[r²SCAN+rVV10] rhombohedral BAs (R-3m, no. 166): modulus of rigidity (G) = 126 GPa, E-modulus = 290 GPa; vs experiment: BAs (cubic, F-43m): Young's modulus = 388 GPa (single crystal); BAs (zinc blende, F-43m): shear modulus = 128 GPa (single crystal, from measured elastic constants)
[HSE06] tetragonal NaInTe2 (I-42d, no. 122): calculated smallest direct gap = 2.12 eV, calculated electronic band gap Eg with SOC included = 1.91 eV
[r²SCAN] tetragonal Sr2Nb5O9 (P4/mmm, no. 123): modulus of rigidity (G) = 109 GPa, E-modulus = 277 GPa
[revTPSS] orthorhombic Sc5PdGe2 (Cmcm, no. 63): E_form = -0.83 eV per atom